DFT results

When Zr2Ir3Cd2 (R-3m, no. 166) is calculated with DFT (PBEsol), the volume per atom is 18 Å³/atom.

We ran MACE-MPA-0 (machine-learned potential) on NiSi2 (Fm-3m) (+1.5% biaxial strain in the (110) plane) and found that its volume per atom is 14 Å³/atom. Measurements on unstrained NiSi2 (Fm-3m) find a volume of 13.17 Å³/atom (diffraction).